DFT (PBEsol) run on aluminum(III) oxide (Al2O3), (100) film, approx. thickness 12 Å, Ga instead of the outermost Al finished: electron affinity (EA) = 3.51 eV
DFT (PBE) run on YIn2GaN4 (yttrium indium gallium nitride) (space group Cm, #8) finished: volume = 15.5 A^3/atom
AM05 run on InYTeSe(11-20) surface (space group R3m, #160), 6.3 Å thin film (remark: doubtful: it includes the strain energy of another functional's geometry) finished: surface energy = 0.57 J m⁻²
DFT (PBE) run on HfTiVN3 (hafnium titanium vanadium nitride) (space group Imm2, #44), (010) slab, 6.5 Å thin film finished: mean nearest-neighbor separation = 2.073 angstrom, slab thickness d between the centres of the outermost atoms = 4.508 angstrom, closest atom–atom distance = 1.924 angstrom
RPBE run on CuSnAs2 (copper tin arsenide) (space group I-42d, #122), (110) slab, 4.1 Å thin film finished: computed bandgap energy = 0.00 eV
DFT (PBEsol) run on ordered Ga0.5Al0.5N (space group P3m1, #156), V_Ga^{0} center (site 1 of 2), 32 atoms/cell (remark: doubtful: the moment doesn't fit the electron count, so bands are partly filled on this k-mesh) finished: total spin magnetic moment of the cell = 2.686 μB, maximum local spin moment = 0.427 μB
r2SCAN+rVV10 run on NiO (space group Fm-3m) (remark: not the ground state; doubtful) finished: near-E_F spin polarization = 8.57 %, maximum local spin moment = 1.687 μB [measured: ordered moment = 2 μB (for Ni, bulk)]
HSE06@PBE run on ordered LiCl0.5Br0.5(110) surface (space group P4/mmm, #123), 21.4 Å thin film finished: computed bandgap energy = 6.49 eV
PET-OMAD-S+D3(BJ) (machine-learned potential) run on ordered BiSbSe0.5Te2.5 (space group P2/m, #10) finished: volume = 29.7 A^3/atom
GFN1-xTB (tight binding) run on MoTiS2Se2 (space group P3m1, #156), Cl_S center (next to 3 Mo), 1 out of 8 (remark: doubtful: it relaxed to a cell whose proportions differ from the given one's by over 8%) finished: DOS within ~0.4 eV of E_F = 0.356 states/eV per atom
DFT-LDA run on GeSb2SeTe3, Sn_Sb center (next to 6 Te) in a sheet, dopant: Sn, 12.5% (remark: doubtful) finished: WF = 4.70 eV
DFT (PBE) run on W-Pt-Ni compound WPtNi (space group Imm2, #44) finished: DOS within ~0.2 eV of E_F = 0.577 states/eV per atom, Fermi velocity averaged over the Fermi surface = 4.594 10⁵ m/s
LDA+U run on Ti2AgNaRb2O6 (space group C2, #5) (remark: doubtful) finished: hole conductivity effective mass (directional harmonic mean) = 2.297 m_e
DFT-LDA run on Pb2STe (space group R-3m), (11-20) surface, 4.4 Å film finished: ionization energy = 4.94 eV
DFT (PBE) run on ordered Mg0.75Zn0.25O(11-20) surface (space group R-3m, #166), 6.0 Å thin film finished: mean nearest-neighbor separation = 2.006 angstrom, slab thickness d between the centres of the outermost atoms = 4.499 angstrom, closest atom–atom distance = 1.981 angstrom
DFT (PBEsol) run on ordered InTe0.5Se0.5, sheet (remark: doubtful) finished: electron affinity (EA) = 4.11 eV
r2SCAN+rVV10 run on ZrNI (space group R-3m), sheet, 2 layers finished: cleavage energy = 0.27 J m⁻²
rSCAN run on 4H-germanium(0001) surface, 13.3 Å thick hydrogen-passivated film finished: electron affinity (EA) = 4.23 eV
DFT (PBEsol) run on ordered Ta0.25Nb0.75C (space group Pm-3m, #221) finished: ΔH_f = -0.65 eV atom⁻¹
DFT-LDA run on ordered Sn0.5Ge0.5S2 (space group P2/m, #10) (remark: doubtful) finished: hole conductivity effective mass (directional harmonic mean) = 0.758 m_e
DFT (PBE) run on ScRuP (space group P-62m) finished: length of lattice vector a = 6.561 angstrom, c lattice constant = 3.633 angstrom, ρ = 6.511 g/cm³, mean nearest-neighbor separation = 2.534 angstrom, average distance d_avg from Sc to the 11 nearest atoms = 2.830 angstrom
GFN1-xTB (tight binding) run on ordered GaAs0.75P0.25 (space group P-43m, #215) finished: volume = 23.6 A^3/atom
PET-OMat-S (machine-learned potential) run on Ti2CN (space group C2/m), (010) surface, 7.5 Å film finished: surface energy = 3.04 J m⁻²
DFT-LDA run on ScGe2SbSe5 (space group P3m1, #156), sheet, 2-layer-thick film finished: cleavage energy = 0.48 J m⁻²
HSE06 hybrid DFT run on BiCrO3 (space group R32) finished: computed maximum gap around the Fermi energy = 2.230 eV, computed ε(lowest unoccupied) − ε(highest occupied) = 2.230 eV, maximum local spin moment = 2.941 μB [measured: BiCrO3 (C2/c): band gap = 2.7 eV (approximate value); BiCrO3 (C2/c): ordered moment = 2.55 μB (for Cr, by neutron diffraction)]
r2SCAN meta-GGA run on TaMoS4 (tantalum molybdenum sulfide) (space group P-6m2, #187), I_S center (next to 3 Mo), 1 out of 36 (remark: doubtful: it includes the strain energy of another functional's geometry) finished: substitution energy = 1.07 eV
DFT (PBE) run on TaNbC (tantalum niobium carbide) (space group P3m1, #156), (11-20) slab, 6.2 Å thin film finished: WF = 3.45 eV
DFT (PBEsol) run on Sn3TiS4Te2Se2 (space group C2/m, #12) finished: ΔH_f = -0.50 eV atom⁻¹
r2SCAN meta-GGA run on ZrHfCN (space group R3m, #160), Ge_C center, 1 out of 7 finished: DOS within ~0.4 eV of E_F = 0.238 states/eV per atom
DFT (PBE) run on CoNiAl2 (space group P4/mmm), (110) surface, 6.1 Å film finished: surface energy = 1.78 J m⁻²
DFT (PBE) run on rutile-type silicon(IV) oxide(110) surface, 11.9 Å thin film (remark: doubtful: it includes the strain energy of another functional's geometry) finished: surface energy = 1.23 J m⁻² [measured: SiO2 (amorphous, fused silica): mean surface energy = 0.3 J/m² (approximate, solid-vapour)]
DFT (PBEsol) run on ordered Ta0.5Nb0.5PO5 (space group P4mm, #99) (remark: doubtful: it includes the strain energy of another functional's geometry) finished: ΔH_f = -2.60 eV atom⁻¹